| compound | space group | system | theory | cell volume per atom [Å^3/atom] | experiment |
|---|---|---|---|---|---|
| B4AsN3 | P-43m, cubic | - | r²SCAN+rVV10 | 8 | - |
| In3GaP3As | Pm, monoclinic | - | PBEsol | 25 | - |
| Ca2Rh | I4/mmm, tetragonal | - | optB88-vdW | 26 | - |
| Sr2Ta2O7 (strontium pyrotantalate) | C2/m, monoclinic | - | PET-OMAD-S (machine-learned potential) | 18 | Sr2Ta2O7 (Cmc21): volume 13.84 Å³/atom (diffraction) |
| SnS2 (tin disulfide) | R-3m, rhombohedral | biaxially strained by -0.8% in the (0001) plane | rev-vdW-DF2 | 23 | - |
| HfZr2Ni3 | P4/mmm, tetragonal | - | HSEsol | 16 | - |
| InAl2As2Sb | Imm2, orthorhombic | - | PET-MAD-S 1.6 (machine-learned potential) | 27 | - |
| BaCaAg2As2 | P-3m1, trigonal | biaxially strained by -2% in the (11-20) plane | r²SCAN+SOC | 24 | - |
| CuAg2Pd | I4/mmm, tetragonal | - | LDA | 14 | - |
| Ta2WMoN4 | Pmm2, orthorhombic | - | TM | 10 | - |
| Zr2AgGa | Fm-3m, cubic | - | rMS-RPBEl | 19 | - |
| ordered YSb0.2P0.8 | Immm, orthorhombic | - | r2SCAN | 24 | - |
| TaMoPt2Al4 | Pmmm, orthorhombic | - | HSEsol | 15 | - |
| W3In | Pm-3n | - | PBEsol | 16 | - |
| ZnSe (zinc selenide) | P6_3/mmc, hexagonal | - | optB88-vdW | 20 | ZnSe (F-43m): volume 22.76 Å³/atom (diffraction) |
| In3NAs2 | P3m1 | -2% biaxial strain in the (10-10) plane | r2SCAN | 23 | - |
| ZrVSi | P4/nmm, tetragonal | - | r2SCAN | 16 | volume 16.41 Å³/atom (diffraction) |
| BeCd3Se4 | I-42m, tetragonal | - | PBEsol+D3(BJ) | 24 | - |
| Au2ZnSiS4 | I-4, tetragonal | - | MACE-MPA-0 (machine-learned potential) | 21 | - |
| MoPt2-type CrNi2 | - | - | PET-OMAD-S (machine-learned potential) | 11 | - |
| Mg2CdTeSe2 | P21 | - | r²SCAN+D3(BJ)-ATM | 29 | - |
| Cd3HgS2Te2 | P3m1, trigonal | - | LDA | 29 | - |
| Cs4SiGeS6 | Cm, monoclinic | - | r2SCAN | 34 | - |
| Cs2BrClF2 | I4mm | - | r2SCAN | 30 | - |